Computed values

Cu2Au3Sn (space group Cmmm, No. 65) / HSE06 / cell volume per atom 16.7 Å3/atom
P3Cl14Br (space group I4/m, No. 87) / MACE-MPA-0+D3(BJ) (machine-learned potential) / cell volume per atom 27.0 Å3/atom
CrIn (space group P4/nmm, No. 129) / r2SCAN (remark: not the ground state; doubtful) / cell volume per atom 17.2 Å3/atom
PbCdF4 (space group P4/mmm, No. 123) / PET-OMat-S+D3(BJ) (machine-learned potential) / cell volume per atom 15.4 Å3/atom
zircon-type yttrium orthovanadate / PET-OMat-S (machine-learned potential) / cell volume per atom 13.8 Å3/atom; vs measured: volume 13.28 Å³/atom (diffraction)
ordered Hg0.4Mg0.6S0.2Se0.8 (space group R3m, No. 160), uniaxial strain ∥ [0001]: +0.8% / HSE06 / cell volume per atom 26.9 Å3/atom
A15 Ta3Sn / AM05 / cell volume per atom 18.2 Å3/atom; vs measured: volume 18.36 Å³/atom (diffraction)
GeSi2C2 (space group R3m, No. 160) / rev-vdW-DF2 / cell volume per atom 13.3 Å3/atom
ScPt5Sb (space group P4/mmm, No. 123) / PET-OMat-S (machine-learned potential) / cell volume per atom 17.7 Å3/atom
La2PdPtAl2N2 (space group P2_1/m, No. 11) / PET-OMat-S (machine-learned potential) / cell volume per atom 17.7 Å3/atom
In3BiTe4 (space group I4/mmm) / PBEsol / cell volume per atom 30.6 Å3/atom
bct tin (space group I4/mmm, No. 139) / PBEsol / cell volume per atom 26.0 Å3/atom; vs measured: volume 29.51 Å³/atom (diffraction)
NiAg3Cu4 (space group Pmm2, No. 25) / PBEsol / cell volume per atom 13.2 Å3/atom
NbAu5 (space group Cmmm, No. 65), -1% biaxial strain parallel to (001) / PET-OMat-S (machine-learned potential) / cell volume per atom 18.0 Å3/atom
NaInCr2O8 (space group C2/m, No. 12) / r2SCAN / cell volume per atom 14.3 Å3/atom
Cs2H2SSe (space group P-1, No. 2), at p = 1.5 GPa / r2SCAN / cell volume per atom 26.4 Å3/atom
ordered TiV2Mo0.5W0.5C2 (space group Cm, No. 8) / r2SCAN / cell volume per atom 11.7 Å3/atom
MoW6 (space group C2/m, No. 12), at p = 3 GPa / PBEsol / cell volume per atom 15.5 Å3/atom
Yb6TaO12 (space group R-3, No. 148) / PBEsol / cell volume per atom 12.6 Å3/atom
Hf2OsAl3 (space group P63/mmc) / AM05 / cell volume per atom 16.4 Å3/atom
Ca2MgNi4In3 (space group P-4m2, No. 115) / r2SCAN / cell volume per atom 19.8 Å3/atom
Sn2HfF8 (space group C2/m) / rev-vdW-DF2 / cell volume per atom 17.0 Å3/atom
Li8Ge (space group I4/mmm, No. 139) / PBEsol / cell volume per atom 17.4 Å3/atom
CaSn2Te3 (space group P-3m1, No. 164), +2% biaxial strain parallel to (0001) / PET-OMat-S (machine-learned potential) / cell volume per atom 33.9 Å3/atom
NiPd7Al8 (space group Cm, No. 8) / SG4 / cell volume per atom 14.7 Å3/atom
Rh3IrAl4 (space group P4/mmm, No. 123), at p = 2.5 GPa / HSE12s / cell volume per atom 12.9 Å3/atom
Pd7Cu (space group I4/mmm) / GFN1-xTB (tight binding) / cell volume per atom 15.5 Å3/atom
TiRu2Al (space group P4/mmm, No. 123) / r2SCAN / cell volume per atom 13.9 Å3/atom
InPS2 (space group R-3m) / PBEsol / cell volume per atom 22.0 Å3/atom
Ta4AlW5 (space group P4/mmm, No. 123), -1.2% biaxial strain parallel to (100) / MACE-MPA-0 (machine-learned potential) / cell volume per atom 16.5 Å3/atom
Mg7MnO8 (space group P4/mmm), -1% uniaxial strain along [110] / r2SCAN / cell volume per atom 9.4 Å3/atom
NaLiZnS2 (space group I-4m2, No. 119) / HSE06 / cell volume per atom 19.0 Å3/atom